Simulation summary

Within r2SCAN, YAu$_2$Al$_3$ [P6/mmm, no. 191] is found to have a resistivity from phonons at 300 K (in the basal plane) of 15.43 μΩ cm, a resistivity from phonons at 300 K (along c) of 13.58 μΩ cm, an electron-phonon coupling constant λ of 0.402 and an electrons' mean free path at 300 K of 12.07 nm. scheelite-type LaAsO$_4$ was studied in BEEF-vdW, where its volume equals 13.8 Å³ per atom. Within rMS-RPBEl, rhombohedral BaBiO$_3$ [R$\bar{3}$, no. 148] (-0.8% strain applied along the [0001] axis) is found to have a density of states within about 0.2 eV of the Fermi level of 0.079 states/eV per atom, an energy relative to the unstrained cell of 0.498 meV/atom and a uniaxial stress, positive in tension of -0.967 GPa. NaBeP [P$\bar{6}$m2, no. 187] was studied in rSCAN, where its computed smallest direct gap equals 1.964 eV. CaSrSb [I4/mmm, no. 139] was studied in PET-OMAD-S (machine-learned potential), where its elastic constant C44 equals 20.56 GPa, its Poisson's ratio (Hill average) equals 0.204, its longitudinal speed of sound in a polycrystal equals 3.761 km/s, its transverse speed of sound in a polycrystal equals 2.293 km/s and its elastic Debye temperature equals 234.4 K. MgPd$_2$ [Fd$\bar{3}$m, no. 227] was studied in r2SCAN, where its volume equals 16.9 Å³ per atom. orthorhombic perovskite KNbO$_3$ ((010) plane strained biaxially by +1.6%) was studied in r2SCAN, where its energy relative to the unstrained cell equals 6.714 meV/atom and its mean in-plane stress, positive in tension equals 4.997 GPa. SrMgAu2Si2 [P-3m1] was studied in HSE06 (remark: without LO-TO splitting), where its highest zone-center phonon equals 279 cm⁻¹. Within TM, RbLiMgS$_2$ [I$\bar{4}$m2, no. 119] is found to have a formation energy of -1.46 eV per atom. AlB3P2As2 [P3m1] (-2% biaxial strain in the (0001) plane) was studied in PET-OMat-S (machine-learned potential), where its lowest optical phonon at the zone centre (negative if imaginary) equals 69.32 cm⁻¹. Hg2MgZn3S6 [Cm] (+6.75% shear strain between [001] and [010]) was studied in r2SCAN, where its computed band gap equals 1.15 eV. rock-salt TiN [Fm-3m] (+2% biaxial strain in the (111) plane) was studied in SCAN+rVV10, where its volume equals 9.7 Å³ per atom. As measured, unstrained TiN (Fm-3m) has a volume of 9.51 Å³/atom (diffraction). Within HSE06, TiRh$_2$Ge$_2$ [I4/mmm, no. 139] ((001) plane strained biaxially by +3%) is found to have a density of states within about 0.2 eV of the Fermi level of 0.446 states/eV per atom, an energy relative to the unstrained cell of 22.77 meV/atom and a mean in-plane stress, positive in tension of 7.170 GPa. Within WC, Ce$_3$Ni$_2$O$_6$ [I4/mmm, no. 139] is found to have a magnetic moment of 0.14 μB per atom. In$_2$Ga$_3$BAs$_6$ [Pmm2, no. 25] was studied in PET-MAD-S 1.6 (machine-learned potential), where its shear modulus (Hill average) equals 39.54 GPa, its Young's modulus (Hill average) equals 99.40 GPa, its Poisson's ratio (Hill average) equals 0.257, its Vickers hardness (empirical estimate) equals 5.971 GPa, its longitudinal speed of sound in a polycrystal equals 4.710 km/s and its transverse speed of sound in a polycrystal equals 2.694 km/s. MnTe [Cmc21] was studied in r2SCANh, where its volume equals 32.1 Å³ per atom. When MnTe (P63/mmc) is measured, the volume is 25.08 Å³/atom (diffraction).